First-principles data

## FeCo3Pt3 (Cm)
MACE-MPA-0 (machine-learned potential) results
heat of formation: -0.09 eV per atom

## Nb2TiWC4 (P3m1)
DFT-PBEsol results
remark: without LO-TO splitting
highest phonon wavenumber at q = 0 (without LO–TO splitting): 701 cm^-1

## SrRhAg2F8 (I-4m2), at 8 GPa
PET-OMat-S (machine-learned potential) results
volume per atom: 13.0 Å^3/atom

## Ba2SrGaO (P4/mmm)
BLYP results
heat of formation: -1.27 eV per atom

## Mo3Ag (Pm-3n)
PET-OMAD-S (machine-learned potential) results
minimum optical phonon frequency ω_min at the Γ point (imaginary modes negative): 91.86 cm^-1

## MnFeGe2 (P4/mmm), P4/mmm chemical order, 67% hetero-pairs
DFT-r2SCAN results
density of states within about 0.4 eV of the Fermi energy: 0.856 states/eV per atom
spin polarisation of the electronic states near the Fermi level: -23.08 %
largest atomic spin magnetic moment: 2.548 Bohr magnetons

## WSn3Se8 (P3m1)
r²SCAN+rVV10 results
volume per atom: 25.1 Å^3/atom

## Ba3RuSb2O6 (P-3m1)
DFT-r2SCAN results
heat of formation: -1.90 eV per atom

## wurtzite-stannite Cu2MnSiSe4
DFT-PBEsol results
net magnetization: 0.62 μB/atom

## Ga8Se5S3 (P3m1), -1% biaxial strain in the (0001) plane
rev-vdW-DF2 results
volume per atom: 23.4 Å^3/atom

## TlInBiH (P3m1)
r²SCAN+rVV10 results
heat of formation: 0.07 eV per atom

## Cr3Fe (Cmcm), -0.8% biaxial strain in the (001) plane
MVS results
remark: doubtful
net magnetization: 0.67 μB/atom

## rutile GeO2 (P4_2/mnm)
SevenNet-l3i5 (machine-learned potential) results
volume per atom: 9.7 Å^3/atom
experiment: volume = 9.26 Å³/atom (diffraction)

## Zr4O2SbS (P-6m2), applied [0001]–[1-100] shear of +0.75%
r²SCAN+SOC results
density of states within about 0.2 eV of the Fermi energy: 0.490 states/eV per atom
elastic strain energy: 0.215 meV atom⁻¹
shear stress: 0.570 GPa

## LuScH2Br4 (P-62m)
r²SCAN+D3(BJ) results
orientationally averaged effective hole mass (harmonic average): 1.368 m_e
ΔE vs. P-6m2 order: -1.801 meV atom⁻¹

## ordered Cs0.5K2.5P (P3m1)
PET-OMAD-S (machine-learned potential) results
volume per atom: 35.7 Å^3/atom

## C7H5NO5 (P-1), (001)-plane biaxial strain: +1.5%
rVV10 results
orientationally averaged effective hole mass (harmonic average): 4.829 m_e
elastic strain energy: 0.388 meV atom⁻¹
average of the two in-plane principal stresses (tension taken as positive): 0.416 GPa

## MgAg2SnS4 (P-42m)
SCAN results
heat of formation: -0.64 eV per atom

## ZrNi2Al5 (I4/mmm)
DFT-PBEsol results
heat of formation: -0.62 eV per atom

## ordered Ge0.8Si0.2C (R3m)
rev-vdW-DF2 results
heat of formation: 0.78 eV per atom

## Cu8Co (I4/mmm)
EAM (force field) results
remark: without LO-TO splitting
highest phonon wavenumber at q = 0 (without LO–TO splitting): 227 cm^-1

## HfAuCuIn (F-43m)
DFT-PBEsol results
remark: without LO-TO splitting
highest phonon wavenumber at q = 0 (without LO–TO splitting): 143 cm^-1

## ordered In0.8Ga0.2As (R-3m)
DFT-r2SCAN results
cell length a: 3.961 angstrom
c-axis length: 48.91 angstrom
density: 6.772 g/cm³
mean nearest-neighbour distance: 2.790 angstrom

## WMo2S2Se4 (Cm), (001)-plane biaxial strain: -3.6%
r²SCAN+D3(BJ) results
theoretical minimum direct band gap: 1.369 eV

## Ta3Rh (Cmcm)
GAM results
density of states within about 0.2 eV of the Fermi energy: 0.888 states/eV per atom

## BaPbIn4O8 (Pm)
SevenNet-l3i5 (machine-learned potential) results
Voigt–Reuss–Hill shear modulus: 13.90 GPa
aggregate Young's modulus Y (VRH): 37.50 GPa
VRH Poisson's ratio: 0.349
longitudinal sound velocity vl (polycrystalline): 3.293 km s⁻¹
isotropic aggregate VS: 1.586 km s⁻¹
elastic-constant Debye temperature TD: 195.6 K

## Pb3CdSSe3 (Imm2), under uniaxial strain of +2% in the [100] direction
r²SCAN+rVV10 results
remark: doubtful
electron band mass: 0.18 m_e

## MgBe2Zn2S5 (R3m)
GAM results
volume per atom: 18.8 Å^3/atom

## Pt2CoAl2 (I4/mmm)
DFT-PBEsol results
heat of formation: -0.54 eV per atom

## C5H4N2O2 (P2_1/m)
HSE06+D3 results
cell length a: 5.986 angstrom
unit-cell parameter b: 6.210 angstrom
c-axis length: 7.434 angstrom
density: 1.611 g/cm³
mean nearest-neighbour distance: 1.152 angstrom
angle β between the conventional lattice vectors a and c: 112.2 degrees
experiment: a = 6.008, b = 6.352, c = 7.483 Å (single crystal, 293 K, single-crystal X-ray diffraction, on the paper's own axes)

## Mg4La4BiAs3O2 (Amm2)
DFT-r2SCAN results
elastic-constant Debye temperature TD: 338.1 K

## Mn3WO6 (R-3)
DFT-r2SCAN results
remark: not the ground state
heat of formation: -2.15 eV per atom